First-principles data

Na2Pb2Te3 [R-3m] | r²SCAN+rVV10 (remark: without LO-TO splitting) | highest phonon wavenumber at q = 0 (without LO–TO splitting) 186 cm⁻¹
galena (PbS) [Fm-3m] | r²SCAN (remark: without LO-TO splitting) | highest phonon wavenumber at q = 0 (without LO–TO splitting) 41 cm⁻¹ [measured: highest zone-centre phonon = 65.04 cm⁻¹ (300 K, zone-centre TO phonon)]
CuTaO3 [R-3c] | r²SCANh (remark: without LO-TO splitting) | highest phonon wavenumber at q = 0 (without LO–TO splitting) 879 cm⁻¹
CaMgZn2O4 [Cmc21] | r²SCAN (remark: without LO-TO splitting) | highest phonon wavenumber at q = 0 (without LO–TO splitting) 551 cm⁻¹
MnV5O12 [P1] | r²SCAN+U (remark: without LO-TO splitting) | highest phonon wavenumber at q = 0 (without LO–TO splitting) 800 cm⁻¹
As$_{4}$Cs$_{3}$LiSi$_{4}$Te$_{4}$ [R3m, no. 160] | r²SCAN (remark: without LO-TO splitting) | highest phonon wavenumber at q = 0 (without LO–TO splitting) 443 cm⁻¹
FeNaO$_{4}$P [Pna2$_{1}$, no. 33] | r²SCAN+U (remark: without LO-TO splitting) | highest phonon wavenumber at q = 0 (without LO–TO splitting) 1142 cm⁻¹
RhSiTe [P2$_{1}$/c, no. 14] | HSEsol (remark: without LO-TO splitting) | highest phonon wavenumber at q = 0 (without LO–TO splitting) 455 cm⁻¹
AlNb$_{3}$O$_{6}$ [P6$_{3}$22, no. 182] | r²SCAN (remark: without LO-TO splitting) | highest phonon wavenumber at q = 0 (without LO–TO splitting) 744 cm⁻¹
LuO$_{4}$P [Cmcm, no. 63] | r²SCAN (remark: without LO-TO splitting) | highest phonon wavenumber at q = 0 (without LO–TO splitting) 1098 cm⁻¹ [measured: LuO4P (I41/amd): highest zone-centre phonon = 1067 cm⁻¹ (295 K, micro-Raman)]
BrF$_{3}$Sr [P$\bar{6}$m2, no. 187] | PBE0 (remark: without LO-TO splitting) | highest phonon wavenumber at q = 0 (without LO–TO splitting) 489 cm⁻¹
Li$_{5}$Nb$_{5}$O$_{18}$W [P3, no. 143] | r²SCANh (remark: without LO-TO splitting) | highest phonon wavenumber at q = 0 (without LO–TO splitting) 986 cm⁻¹
BeCu$_{2}$SiTe$_{4}$ [I$\bar{4}$, no. 82] | r²SCANh (remark: without LO-TO splitting) | highest phonon wavenumber at q = 0 (without LO–TO splitting) 444 cm⁻¹
CsS$_{4}$ScSn [C2/m, no. 12] | HSEsol (remark: without LO-TO splitting) | highest phonon wavenumber at q = 0 (without LO–TO splitting) 361 cm⁻¹
AuIn$_{3}$Li$_{2}$Pd$_{2}$Ti$_{3}$ [Imm2, no. 44] | HSEsol (remark: without LO-TO splitting) | highest phonon wavenumber at q = 0 (without LO–TO splitting) 418 cm⁻¹
calcite LuBO3 [R-3c] | r²SCAN (remark: without LO-TO splitting) | highest phonon wavenumber at q = 0 (without LO–TO splitting) 1252 cm⁻¹
CuLa$_{2}$S$_{5}$Sb [Pnma, no. 62] | r²SCAN+rVV10 (remark: without LO-TO splitting) | highest phonon wavenumber at q = 0 (without LO–TO splitting) 338 cm⁻¹
CoO$_{8}$SnTa$_{2}$ [C2/c, no. 15] | r²SCAN+U (remark: without LO-TO splitting) | highest phonon wavenumber at q = 0 (without LO–TO splitting) 831 cm⁻¹
B$_{2}$O$_{47}$Si$_{18}$Zn$_{8}$ [C2, no. 5] | r²SCAN (remark: without LO-TO splitting) | highest phonon wavenumber at q = 0 (without LO–TO splitting) 1429 cm⁻¹
Mo$_{2}$O$_{11}$V$_{2}$ [R$\bar{3}$m, no. 166] | r²SCAN+rVV10 (remark: without LO-TO splitting) | highest phonon wavenumber at q = 0 (without LO–TO splitting) 1028 cm⁻¹
PKU-5 (Al4B6O15) | r²SCAN (remark: without LO-TO splitting) | highest phonon wavenumber at q = 0 (without LO–TO splitting) 1420 cm⁻¹
Cs4NaLu3Ta2O12 [P21212] | r²SCANh (remark: without LO-TO splitting) | highest phonon wavenumber at q = 0 (without LO–TO splitting) 717 cm⁻¹
K5MnZrNbO5F6 [P4] | PBEsol+U (remark: without LO-TO splitting) | highest phonon wavenumber at q = 0 (without LO–TO splitting) 859 cm⁻¹
TeSeO4 [Ima2] | HSEsol (remark: without LO-TO splitting) | highest phonon wavenumber at q = 0 (without LO–TO splitting) 875 cm⁻¹